{"formula": "Zr2NS", "sg": "P4/mmm, #123", "xc": "DFT (PBE)", "average volume per atom [Å3/atom]": 15.0}
{"formula": "pyrite titanium(IV) oxide", "case": "external pressure of 3 GPa", "xc": "LAK", "average volume per atom [Å3/atom]": 9.7, "experiment": "TiO2 (P42/mnm) at ambient pressure: volume = 10.39 Å³/atom (diffraction)"}
{"formula": "KNbO3", "sg": "Amm2", "case": "started as Pm", "xc": "MACE-MPA-0 (machine-learned potential)", "average volume per atom [Å3/atom]": 13.7, "experiment": "volume = 12.94 Å³/atom (diffraction)"}
{"formula": "Cd3ZnS4 (cadmium zinc sulfide)", "sg": "P-43m, #215", "xc": "DFT (PBE)", "average volume per atom [Å3/atom]": 24.5}
{"formula": "Pd-Hg compound Pd5Hg", "sg": "P3m1, #156", "xc": "DFT (PBE)", "average volume per atom [Å3/atom]": 16.3}
{"formula": "CoNiSi4 (cobalt nickel silicide)", "sg": "P4/mmm, #123", "xc": "r2SCAN+rVV10", "average volume per atom [Å3/atom]": 12.6}
{"formula": "Nb4Se3Te5", "sg": "P3m1, #156", "xc": "rev-vdW-DF2", "average volume per atom [Å3/atom]": 25.1}
{"formula": "CuAu-type PtNi", "xc": "DFT (PBEsol)", "average volume per atom [Å3/atom]": 12.7}